Simulation summary

silver aluminum sulfide (AgAlS₂) (R3̄m, no. 166) / AM05 / average volume per atom: 19.4 Å^3/atom; vs measured: AgAlS2 (P3m1): volume 18.14 Å³/atom (diffraction)
chalcopyrite ZnSnP₂ (I4̄2d, no. 122) / hybrid DFT (HSE06) / average volume per atom: 22.8 Å^3/atom
hafnium niobium carbide (HfNbC₂) (Pmmn, no. 59) / DFT (PBEsol) / average volume per atom: 11.6 Å^3/atom
K3In2I5 (C2/m) / N12 / average volume per atom: 44.1 Å^3/atom
CoAlSi (P21/m), at 9 GPa / DFT-LDA / average volume per atom: 12.3 Å^3/atom
Pb₄SnS₃TeSe (Imm2, no. 44) / revPBE0 / average volume per atom: 29.5 Å^3/atom
LT-ZrMo₂O₈, +1.6% equibiaxial strain in (001) / DFT (PBEsol) / average volume per atom: 18.4 Å^3/atom; vs measured: unstrained ZrMo2O8 (Pmn21): volume 17.87 Å³/atom (diffraction)
CsK3H4 (I4/mmm), +2.4% biaxial strain in the (001) plane / DFT (PBEsol) / average volume per atom: 25.6 Å^3/atom
K3ZnF6 (P-1), +3% biaxial strain in the (001) plane / DFT (r2SCAN) / average volume per atom: 16.4 Å^3/atom
zinc germanide (ZnGe) (Cmc2₁, no. 36) / DFT-LDA / average volume per atom: 19.1 Å^3/atom
W₂IrNi intermetallic (Pmm2, no. 25) / r²SCAN+rVV10 / average volume per atom: 14.0 Å^3/atom
B₃GaAlSb₅ (R3m, no. 160) / DFT (PBEsol) / average volume per atom: 21.9 Å^3/atom
gallium aluminum nitride (Ga₇AlN₈) (R3m, no. 160) / PET-OMAD-S (machine-learned potential) / average volume per atom: 11.3 Å^3/atom
ScHfC2 (P63/mmc) / DFT (r2SCAN) / average volume per atom: 12.6 Å^3/atom
Sn₃HgSeTe₃ (Amm2, no. 38) / SCAN / average volume per atom: 31.2 Å^3/atom
Y₂Zr₃Zn₂ intermetallic (R3m, no. 160) / hybrid DFT (HSE06) / average volume per atom: 23.0 Å^3/atom
GaSF (P3m1, no. 156) / r²SCAN+rVV10 / average volume per atom: 19.1 Å^3/atom
Zr2SSe2Te (Pm) / r²SCAN+rVV10 / average volume per atom: 26.9 Å^3/atom
Mn3Ni (Pm-3m) / MEAM (force field) / average volume per atom: 12.1 Å^3/atom
PdAgO2 (Pmmm) / LAK / average volume per atom: 14.4 Å^3/atom
cesium palladium hydride (Cs₂PdH₄) (I4/mmm, no. 139) / DFT (PBEsol) / average volume per atom: 23.6 Å^3/atom
Zn₂SnSiSb₂P₂ (P1, no. 1) / PBEsol+D3(BJ) / average volume per atom: 23.6 Å^3/atom
Al₆P₂As₃Sb (P3m1, no. 156) / DFT (r2SCAN) / average volume per atom: 23.1 Å^3/atom
zirconium ruthenium iridium silicide (Zr₂Ru₃IrSi₃) (Amm2, no. 38) / DFT (PBEsol) / average volume per atom: 14.7 Å^3/atom